Calculated properties

MACE-MPA-0 (machine-learned potential) gives Li4Nb3Ti (Im-3m) (-1% biaxial strain parallel to (111)) (remark: without LO-TO splitting) a highest zone-center phonon frequency of 483 cm-1.
PBE predicts that AlCuMo3Nb3 (R3) ([11-20], [0001] shear strain component = +1.2%) has a density of states within about 0.2 eV of the Fermi level of 1.016 states/eV per atom, an energy relative to the unstrained cell of 0.701 meV/atom and a shear stress of 1.178 GPa.
rev-vdW-DF2 predicts that WMo3S4Te4 (Pm) (-3% biaxial strain in the (001) plane) (remark: doubtful) has a mean electron effective mass of 0.51 m_e.
r2SCAN predicts that Ba2MnHgS4 (P4/mmm) (+4.5% shear strain between [100] and [001]) has a density of states within about 0.2 eV of the Fermi level of 0.211 states/eV per atom, a spin polarisation near the Fermi level of -70.51 % and a largest spin moment on one atom of 3.939 μB.
PBE predicts that double perovskite TiLa2MgO6 has a volume of 12.5 Å³/atom. In the lab, TiLa2MgO6 (P21/c) shows a volume of 12.10 Å³/atom (diffraction).
GLLB-SC gives half-Heusler FeTaSb (F-43m) (+3% strain along the [110] axis, no transverse cell relaxation) (remark: doubtful) a hole mass (harmonic mean over directions) of 0.946 m_e.
PBE gives GaIn2As3 (Imm2) (+1% biaxial strain parallel to (001)) a volume of 27.8 Å³/atom.
PBE+D3(BJ) gives In3Te4 (R-3m) (+1.6% biaxial strain parallel to (0001)) a lattice constant a of 4.354 Å, a lattice constant c of 39.17 Å, a density of 6.624 g/cm³, a mean distance to the nearest neighbour of 2.968 Å, a shortest distance from In to its first shell of neighbours of 2.905 Å and a longest distance from In to its first shell of neighbours of 3.206 Å. In the lab, unstrained In3Te4 (hR7, R-3m) shows a = 4.27, c = 40.9 Å.
PBEsol gives Ru2TaLi (Fm-3m) a formation energy of -0.12 eV/atom.
PBEsol gives Al2CoRu (P4/mmm) (constrained to the RuRhAl2 lattice) a density of states within about 0.2 eV of the Fermi level of 0.620 states/eV per atom, a mean Fermi velocity of 3.946 10⁵ m/s and a largest spin moment on one atom of 0.000 μB.
MS2 predicts that CsCl-type MoTa has a density of states within about 0.2 eV of the Fermi level of 0.584 states/eV per atom and a mean Fermi velocity of 8.038 10⁵ m/s.
PBE predicts that a freestanding sheet of SnMgS2 (+4% uniaxial strain along the shortest lattice vector, other dimensions fixed) (remark: doubtful) has a hole mass (harmonic mean over directions) of 1.250 m_e.
PBEsol gives Hf2MgO5 (Cmcm) (-0.5% biaxial strain parallel to (010)) a longest distance from Hf to its first shell of neighbours of 2.225 Å and a strain normal to the (010) plane of 0.402 %.
PBEsol predicts that TiZr2GeO8 (Cm) (under biaxial strain of +3% in the (100) plane, other dimensions fixed) has a theoretical band gap of 3.07 eV.
HSE06@PBE predicts that AlGaSb2 (Pmc21) has a theoretical band gap of 0.95 eV.
HSE06@PBE predicts that MgZn4O5 (Cm) (+1% biaxial strain in the (100) plane) has a theoretical band gap of 2.86 eV. Measurements on Zn0.8Mg0.2O (alloy, wurtzite, P63mc) find an optical gap of 3.75 eV (film, 300 K, nominal composition, Mg fraction 0.1725 by EDX, Tauc plot of absorption).